Compound, Space group, System, Method, Remark, Result, expt.
MnRh3B2C2, P-6m2, "+2.4% uniaxial strain along [0001], other dimensions held", DFT-PBE, -, theoretical band gap 0.00 eV, -
SnPbSi, C2/m, -, DFT-PBE, -, theoretical band gap 0.00 eV, -
Pd, "Fm-3m, cubic", -, DFT-r2SCAN, -, density of states within about 0.2 eV of the Fermi level 2.014 states/eV per atom; mean Fermi velocity 2.976 10⁵ m/s, -
La2Pd3Pt3, "P-4m2, tetragonal", (100)-plane biaxial strain: +2%, PET-OMAD-S (machine-learned potential), doubtful, "energy relative to the unstrained cell -4.928 meV/atom; mean in-plane stress, positive in tension 1.151 GPa", -
ordered Ta0.5Nb0.5P, "Imm2, orthorhombic", -, PET-OMAD-S (machine-learned potential), -, bulk modulus 189 GPa, -
ordered BaZr0.5Ti0.5O3, "Pmm2, orthorhombic", relaxed from a Pmm2 structure, DFT-PBEsol, -, formation energy -3.28 eV per atom, -
anhydrite (CaO4S), -, -, DFT-r2SCAN, -, volume 12.7 Å³ per atom, volume 12.73 Å³/atom (diffraction)
Li2PbNAs, P4/mmm, -, MACE-MPA-0 (machine-learned potential), without LO-TO splitting, highest zone-center phonon 491 cm⁻¹, -
Nb2O6Pb, "R3, rhombohedral", (0001)-plane biaxial strain: +1%, PET-OMAD-S (machine-learned potential), -, "energy relative to the unstrained cell 1.663 meV/atom; mean in-plane stress, positive in tension 1.896 GPa", -
AlLiN4Si2, "I-4, tetragonal", -, PET-OMAD-S+D3(BJ) (machine-learned potential), -, volume 9.5 Å³ per atom, -
Co3FeMnNi3, "P-4m2, tetragonal", (001)-plane biaxial strain: +2.4%, DFT-PBEsol, -, magnetic moment 1.42 μB per atom, -
As8Li16OTa2, "R-3, rhombohedral", -, WC, -, hole mass (harmonic mean over directions) 0.918 m_e, -